Simulation summary

crystal  space group  case  functional  remark  result  expt.
alpha-BiB3O6  C2, No. 5  -  HSE06  -  calculated minimum direct band gap 5.861 eV  -
Ca1 In1 Mg1 Sc1  F-43m, No. 216  -  PET-OMAD-S (machine-learned potential)  -  bulk modulus B0 45 GPa  -
Ba1 Mg2 Zn2  I4/mmm, No. 139  -  MS-B86bl  -  average volume per atom 26.6 Å3/atom  -
Al3 Cu1 Ti2  R-3m, No. 166  +2.25% (11-20) biaxial strain  PBEsol  -  net magnetic moment μ 0.08 μ_B/atom  -
Li1 Rh1 Se2  P-3m1, No. 164  -  PBEsol  doubtful  ⟨ε∞⟩ 21.70; isotropically averaged refractive index n(λ → ∞) 4.658  -
Mo1 P2  C2/m, No. 12  +1.5% (001) biaxial strain  WC  -  average volume per atom 14.8 Å3/atom  -
Co1 Pt1  Pmma, No. 51  -  PBEsol  not the ground state  average volume per atom 12.9 Å3/atom  Co1 Pt1 (P4/mmm): volume = 13.34 Å³/atom (diffraction)
Ca1 La1 Ni2 Si4  Amm2, No. 38  4 GPa  r2SCAN  -  average volume per atom 16.8 Å3/atom  -
α-GaN  -  +1.2% [1-100] uniaxial strain  Stillinger-Weber (force field)  -  average volume per atom 11.5 Å3/atom  unstrained GaN (P63mc): volume = 11.52 Å³/atom (diffraction)
TiPtCu2  P4/mmm  on the lattice of HfPtCu2  SevenNet-l3i5 (machine-learned potential)  -  minimum optical phonon frequency ω_min at the Γ point (imaginary modes negative) -74.68 1/cm  -
Nb1 Si2 Ti1  Pmc21, No. 26  -  vdW-DF3-opt1  -  average DOS within approximately ±0.2 eV of the Fermi level 0.569 states/eV per atom  -
half-Heusler GdPdSb  -  -  vdW-DF-cx+U  -  average volume per atom 23.7 Å3/atom  -
Al1 Cu1 Rh2  P4/mmm, No. 123  -  r²SCAN-L  -  average DOS within approximately ±0.2 eV of the Fermi level 0.997 states/eV per atom; average vF 2.830 10⁵ m/s  -
Ca2 Ni2 Zn1  C2/m, No. 12  -  r2SCAN  -  a-axis lattice constant 6.658 Å; lattice parameter b 8.742 Å; unit cell dimension c 4.123 Å; volumetric mass density 4.618 g/cm3; mean distance to the closest neighbouring atom 2.663 Å; average distance between Ni and its 10 nearest neighbours 2.801 Å  -
Be1 Pb2 S1 Se2  P-3m1, No. 164  -  WC  -  calculated energy gap 0.00 eV  -
C1 Lu2  P-3m1, No. 164  -  r2SCAN  -  average DOS within approximately ±0.2 eV of the Fermi level 0.612 states/eV per atom; average vF 2.460 10⁵ m/s; directionally averaged bare plasma frequency 2.455 eV; free-carrier plasma energy in the ab plane 2.729 eV; Drude plasma energy ħω_p along the c axis 1.785 eV; bulk resistivity × MFP, directional mean 24.88 10⁻¹⁶ Ω m²  -